{"formula": "manganese phosphide (Mn2P)", "sg": "#140", "xc": "LDA", "volume [A^3/atom]": 10, "measured": "Mn2P (P-62m): volume = 12.26 Å³/atom (diffraction)"}
{"formula": "Al2InP2As", "sg": "#119", "xc": "r2SCAN+D4", "volume [A^3/atom]": 23}
{"formula": "lithium nickel telluride (LiNiTe2)", "sg": "#166", "xc": "SevenNet-l3i5 (machine-learned potential)", "volume [A^3/atom]": 22}
{"formula": "Mg4GeSe3S2", "sg": "Cm", "xc": "HISS", "volume [A^3/atom]": 20}
{"formula": "1T-PtS2", "case": "biaxially strained by -1.5% in the (10-10) plane", "xc": "r2SCAN+D3(BJ)", "volume [A^3/atom]": 18, "measured": "unstrained PtS2 (P-3m1): volume = 18.26 Å³/atom (diffraction)"}
{"formula": "InBPAs", "sg": "#25", "xc": "HSE06", "volume [A^3/atom]": 20}
{"formula": "intermetallic Pd2InGa", "sg": "#123", "xc": "r2SCAN-L", "volume [A^3/atom]": 16}
{"formula": "GeS2", "sg": "#122", "case": "biaxially strained by +3% in the (001) plane", "xc": "PET-OMat-S (machine-learned potential)", "volume [A^3/atom]": 26, "measured": "unstrained GeS2 (I-42d): volume = 22.88 Å³/atom (diffraction)"}
{"formula": "karelianite (V2O3)", "xc": "r2SCAN", "volume [A^3/atom]": 10, "measured": "volume = 9.86 Å³/atom (diffraction)"}
{"formula": "strontium niobium oxide (Sr2NbO4)", "sg": "#139", "case": "at 20 GPa", "xc": "HISS", "volume [A^3/atom]": 13}
{"formula": "PdAlSb", "sg": "F-43m", "xc": "HSE06", "volume [A^3/atom]": 20}
{"formula": "Ti", "sg": "P6/mmm", "xc": "r2SCAN", "volume [A^3/atom]": 17, "measured": "Ti (P63/mmc): volume = 17.66 Å³/atom (diffraction)"}
{"formula": "alpha-Ga2O3", "case": "+4.5% [1-100] uniaxial strain", "xc": "GFN1-xTB (tight binding)", "volume [A^3/atom]": 11, "measured": "unstrained Ga2O3 (C2/m): volume = 10.44 Å³/atom (273 K, diffraction)"}
{"formula": "Zn2TiGeO6", "sg": "R3", "xc": "rigid-ion Morse (force field)", "volume [A^3/atom]": 10}
{"formula": "tin silicide (SnSi2)", "sg": "#141", "case": "biaxially strained by -0.75% in the (001) plane", "xc": "r2SCAN", "volume [A^3/atom]": 24}
{"formula": "Mg2SnTe3", "sg": "P-3m1", "xc": "PET-OMat-S (machine-learned potential)", "volume [A^3/atom]": 29}
{"formula": "Ba2CdTeO6", "sg": "R-3", "xc": "r2SCAN", "volume [A^3/atom]": 15}
{"formula": "intermetallic NiFe5", "sg": "#10", "xc": "EAM (force field)", "volume [A^3/atom]": 12}
{"formula": "gallium aluminum arsenide (GaAl3As4)", "sg": "#164", "xc": "MS-B86bl", "volume [A^3/atom]": 19}
{"formula": "BaSr2CaTe4", "sg": "P2/m", "case": "+1% biaxial strain in the (100) plane", "xc": "PET-OMAD-S+D3(BJ) (machine-learned potential)", "volume [A^3/atom]": 35}
{"formula": "zirconium aluminum germanide (ZrAl2Ge)", "sg": "#139", "xc": "MS1", "volume [A^3/atom]": 17}
{"formula": "intermetallic Mg2Sc2Pt3", "sg": "#166", "xc": "PET-MAD-S 1.6 (machine-learned potential)", "volume [A^3/atom]": 19}
{"formula": "MgTaNi2", "sg": "Fm-3m", "xc": "r2SCAN", "volume [A^3/atom]": 14}
{"formula": "intermetallic Hf4NiAl", "sg": "#97", "xc": "rMS-RPBEl", "volume [A^3/atom]": 19}
{"formula": "cadmium fluoride (CdF2)", "sg": "#136", "xc": "r2SCAN+D4", "volume [A^3/atom]": 15, "measured": "CdF2 (Fm-3m): volume = 13.03 Å³/atom (diffraction)"}
{"formula": "InBaBO3F2", "sg": "#176", "xc": "r2SCAN+D4", "volume [A^3/atom]": 13}
{"formula": "intermetallic SrAgBi", "sg": "#186", "xc": "PBEsol", "volume [A^3/atom]": 28, "measured": "SrAgBi (P63/mmc): volume = 29.10 Å³/atom (diffraction)"}
{"formula": "Hf2Pt2ZnHg", "sg": "C2/m", "case": "-0.8% biaxial strain in the (001) plane", "xc": "HSE06", "volume [A^3/atom]": 18}
{"formula": "LaScNiCu", "sg": "Amm2", "xc": "LDA", "volume [A^3/atom]": 19}
{"formula": "mercury tin selenide (HgSnSe)", "sg": "#67", "case": "at 1.5 GPa", "xc": "PBEsol", "volume [A^3/atom]": 25}
{"formula": "zirconium selenide (ZrSe3)", "sg": "#11", "xc": "rVV10", "volume [A^3/atom]": 25, "measured": "volume = 23.74 Å³/atom (diffraction)"}
{"formula": "indium gallium nitride (InGaN2)", "sg": "#8", "xc": "GFN1-xTB (tight binding)", "volume [A^3/atom]": 15}